Simulation summary

crystal & symmetry & method & result & lab value \\
\hline
Hg₃Sb₂F₁₂ & #2 & r2SCAN+D4 & atomic volume 18.6 Å³/atom & - \\
Li₂CoF₄ & #65 & r2SCAN+U & calculated energy band gap 3.82 eV & - \\
Heusler ScPd₂Al & - & PBEsol & lowest principal resistivity ρ_min at 300 K (phonon scattering only) 20.99 μΩ·cm; ratio of the largest to the smallest principal resistivity 1.00; ρ_ph(77 K) from Ziman's resistivity formula 4.51 μΩ·cm; phonon-limited (1/ρ)(dρ/dT) at T = 300 K 0.34 % per K; τ_Drude(300 K) 7.0 fs; PBEsol plasma energy 5.79 eV & - \\
AlB2-type titanium diboride & #191 & PBE & atomic volume 8.6 Å³/atom & volume 8.59 Å³/atom (diffraction) \\
KSnSb & #156 & r2SCAN+rVV10 & calculated energy band gap 0.56 eV & KSnSb (P63mc): band gap 0.54 eV (powder, diffuse reflectance) \\
MoO3·H2O & P-1 & r2SCAN+rVV10 & net magnetization 0.00 Bohr magnetons per atom & - \\
Ca₂AlNbO₆ & #148 & HSE06 & calculated energy band gap 5.03 eV & - \\
Na2Au & I4/mmm & PBE & heat of formation -0.22 eV per atom & - \\
ordered Ga₀.₅Al₀.₅N & #156 & HSE06 & heat of formation -1.03 eV per atom & - \\
HfZr2N3 & I4/mmm & r²SCAN & heat of formation -1.92 eV per atom & - \\
Hg₃AsSe₄Br & #186 & r2SCAN+rVV10 & atomic volume 27.4 Å³/atom & - \\
CsLuS₂ & #194 & derived from a calculation of effective masses (r2SCAN on HSE06's structure, without spin-orbit coupling) & r2SCAN ratio of the larger to the smaller of the average electron and hole effective masses 2.56 & - \\